## Eu3BiN (space group Pm-3m)
r²SCAN results
formation energy: -1.15 eV per atom

## CuSe2 (space group Pa-3)
r²SCAN results
formation energy: -0.13 eV per atom
experiment: CuSe2 (Pnnm): formation enthalpy -43.1 kJ/mol (at 298 K, by calorimetry)

## In2TiBr6 (space group P-3)
r2SCAN+rVV10 results
formation energy: -1.09 eV per atom

## CrF2 (space group P21/c)
HSE06+D3 results
formation energy: -2.82 eV per atom
experiment: formation enthalpy -778 kJ/mol (298 K)

## RbCuCl2 (space group C2/c)
r2SCAN+rVV10 results
formation energy: -1.46 eV per atom

## Cs2As3 (space group Fmmm)
HSEsol results
formation energy: -0.50 eV per atom

## cotunnite-type tantalum oxynitride
r²SCAN results
formation energy: -1.92 eV per atom

## LaNiGa2 (space group Cmcm)
r2SCAN+rVV10 results
formation energy: -0.67 eV per atom

## K2Na2Zn2PbGe (space group Pmmn)
r2SCAN+rVV10 results
formation energy: -0.16 eV per atom

## KBaIr2Ge6 (space group Amm2)
r²SCAN results
formation energy: -0.36 eV per atom

## AgBaF4 (space group I4/mcm)
r²SCAN results
formation energy: -2.77 eV per atom

## NdCu2Ge2 (space group I4/mmm)
PBEsol results
formation energy: -0.58 eV per atom

## LaPtSb (space group P63/mmc)
r²SCAN results
formation energy: -1.33 eV per atom

## (S4)(AsF6)2 (space group C2/m)
r²SCAN results
formation energy: -1.76 eV per atom

## Ag2TeI6 (space group Fdd2)
r²SCAN results
formation energy: -0.20 eV per atom

## Na3CrO3N (space group Pmn2_1)
PBE results
formation energy: -1.50 eV per atom

## YbTaO (space group P4/nmm)
PBE results
formation energy: -1.81 eV per atom

## Ba(OH)2·H2O (space group Pm)
r2SCAN+rVV10 results
formation energy: -1.60 eV per atom
experiment: Ba(OH)2(H2O) (phase not stated): formation enthalpy -1.621 eV/atom (298 K)

## SrScF5 (space group P4/nmm)
r2SCAN+rVV10 results
formation energy: -4.23 eV per atom

## RbTl3PbTe3 (space group C2/m)
r2SCAN+rVV10 results
formation energy: -0.55 eV per atom

## ZrIBr (space group Pmma)
r2SCAN+D4 results
formation energy: -1.26 eV per atom

## Li2EuGeS4 (space group I-42m)
r2SCAN+rVV10 results
formation energy: -1.43 eV per atom

## CaTiO2(OH)2 (space group Fdd2)
r2SCAN+rVV10 results
formation energy: -2.53 eV per atom

## BaCoFe6O11 (space group R-3m)
r2SCAN+U results
formation energy: -1.81 eV per atom

## ordered Ba0.5Sr0.5BrF (space group P4mm)
r²SCAN results
formation energy: -3.40 eV per atom

## RbNa3GeO3 (space group P2_1)
r²SCAN results
formation energy: -1.51 eV per atom

## LaPdAl (space group Pnma)
r²SCAN results
formation energy: -0.84 eV per atom

## Mg2NCl (magnesium nitride chloride) (space group P4/nmm)
r²SCAN results
formation energy: -1.23 eV per atom

## ordered Sr0.5Ca0.5Rh2B2 (space group F222)
r²SCAN results
formation energy: -0.67 eV per atom

## Cu2MgCo3O8 (space group R-3m)
r²SCAN results
formation energy: -1.36 eV per atom

## Cs2NiFeO4 (space group P-1)
r2SCAN+U results
formation energy: -1.32 eV per atom

## Cs2FeF6 (space group I4/mmm)
HSE06 results
formation energy: -2.60 eV per atom